Computed values

* Sn3SiC4 (space group P-43m): PBE energy of formation 0.56 eV/atom
* MgGe2O4 (space group Imma): LDA energy of formation -2.14 eV/atom
* tetragonal LaCa2SiP (space group P4mm, tetragonal): r2SCAN energy of formation -0.51 eV/atom
* monoclinic Ti2ZrO6 (space group C2, monoclinic): PBE energy of formation -3.05 eV/atom
* rhombohedral CuSn (space group R-3m, rhombohedral): PBE energy of formation 0.18 eV/atom
* MnZnSe2 (space group P-3m1): PBE energy of formation -0.39 eV/atom
* NaCaP (space group P-62m): PET-OMAD-S+D3(BJ) (machine-learned potential) energy of formation -0.88 eV/atom
* rhombohedral Al2InBSb4 (space group R3m, rhombohedral): PBEsol (remark: doubtful: it includes the strain energy of another functional's geometry) energy of formation 0.19 eV/atom
* monoclinic ordered Cs0.5Rb0.5GeI3 (space group Pm, monoclinic): PBEsol energy of formation -0.97 eV/atom
* 18R-ZnS (space group R3m), started as R3m (form 1): PET-OMAD-S (machine-learned potential) energy of formation -0.83 eV/atom; vs experiment: ZnS (F-43m): formation enthalpy -206 kJ/mol, or -1.07 eV/atom (298 K, thermochemical tables)
* tetragonal Ta2SrLi2S7 (space group I4/mmm, tetragonal): r2SCAN+SOC (remark: doubtful: it includes the strain energy of another functional's geometry) energy of formation -1.34 eV/atom
* tetragonal SnF2 (space group P42/mnm, tetragonal): r2SCAN (remark: doubtful: it includes the strain energy of another functional's geometry) energy of formation -2.23 eV/atom; vs experiment: SnF2 (monoclinic, C2/c): formation enthalpy -649 kJ/mol, or -2.24 eV/atom